DFT results

Within r2SCAN, K2NaPO4 (No. 82) is found to have a heat of formation of -2.31 eV/atom.
CaIrCu (No. 74) was studied in v2-sregTM, where its near-Fermi-level density of states (DOS, window half-width ≈ 0.2 eV) equals 0.796 states/eV per atom.
Within SCAN+rVV10, Hf3TiCN3 (No. 47) is found to have a near-Fermi-level density of states (DOS, window half-width ≈ 0.2 eV) of 0.344 states/eV per atom.
Within LDA, TaNi6Sn (No. 123) ((110) biaxial strain, ε = +1%) is found to have a near-Fermi-level density of states (DOS, window half-width ≈ 0.2 eV) of 0.586 states/eV per atom.
Al5P3Sb2 (No. 44) was studied in HISS, where its computed E_gap equals 1.15 eV.
Within r2SCAN, Ta2WIr (No. 225) is found to have a volume per atom of 16.4 Å³ per atom.
alpha-ZrSi (No. 62) was studied in HSE03, where its volume per atom equals 17.5 Å³ per atom. In experiments on it, the volume is 17.41 Å³/atom (diffraction).
Within PET-OMAD-S (machine-learned potential), RbLiGa2S4 (No. 82) is found to have a bulk modulus of 32 GPa.